[r2SCAN] Ta5W2 in No. 139, (112) surface: surface energy = 2.98 J/m²
[r2SCAN] Ag5AlZn4 in No. 123: formation energy = -0.03 eV per atom
[r2SCAN, with independent particles] AlGe3Sr2 in No. 62: film's extinction coefficient k at 193 nm = 1.92, film's refractive index n at 193 nm = 1.03
[HSE06] BaSe3 in No. 113: computed least direct gap = 1.99 eV, density = 5.38 g/cm³, energy above competing phases = 1 meV/atom [experiment: smallest direct gap = 1.7 eV (powder, optical absorption edge), density = 5.52 g/cm³ (BaS3 type, X-ray powder diffraction)]
[r2SCAN] Sr3ZnIn in P21/m: density = 3.91 g/cm³, energy above competing phases = 82 meV/atom, cohesive energy = 2.12 eV/atom, states at Fermi level = 0.69 per eV per atom
[r2SCAN] B2Bi2O7Zn in No. 32: volume = 12.2 Å³ per atom [experiment: volume = 12.13 Å³/atom (293 K, diffraction)]
[HSE06] GaGeO3 in No. 162: lattice thermal conductivity along a at 300 K by the Boltzmann equation in HSE06 = 28.73 W/(m K), lattice thermal conductivity along b at 300 K by the Boltzmann equation in HSE06 = 28.73 W/(m K), lattice thermal conductivity along c at 300 K by the Boltzmann equation in HSE06 = 20.32 W/(m K), free path beyond which half of the heat is carried at 300 K by the Boltzmann equation in HSE06 = 188.0 nm, mean lattice thermal conductivity with one isotope of each element at 300 K by the Boltzmann equation in HSE06 = 26.43 W/(m K), share of the heat-carrying phonons' scattering that is by four-phonon collisions at 300 K by the Boltzmann equation in HSE06 = 3.0 %
[r2SCAN] Y2B4C in Immm, (103) surface: work function = 3.26 eV
[r2SCAN] Tb2SnS5 in Pbam: formation energy = -1.68 eV per atom
[r2SCAN+rVV10] NbRh8 in No. 139: shear modulus = 156 GPa, Young's modulus = 395 GPa
[r2SCAN+rVV10] K2MnS2 in No. 72: free path beyond which half of the heat is carried at 300 K by the Boltzmann equation in r2SCAN = 13.6 nm, share of the heat-carrying phonons' scattering that is by four-phonon collisions at 300 K by the Boltzmann equation in r2SCAN = 11.4 %
[derived from Berry phases under strain for piezoelectricity (r2SCAN+U, with HSE06's ε∞)] CrMgO7P2 in No. 5: sensing figure of a clamped film = 8.1 GV/m
[r2SCAN] Al5Ta4 in No. 139: bulk modulus = 159 GPa
[r2SCAN] O4PbU in No. 57: bulk modulus = 86 GPa
[HSE06] Li3BiO4 in Pmn21: computed least direct gap = 2.96 eV
[r2SCAN] brannerite-type MgV2O6 in C2/m: electronic permittivity = 4.67, lowest optical vibration at Γ = 158 cm⁻¹, highest vibration at Γ, with the longitudinal shift = 1014 cm⁻¹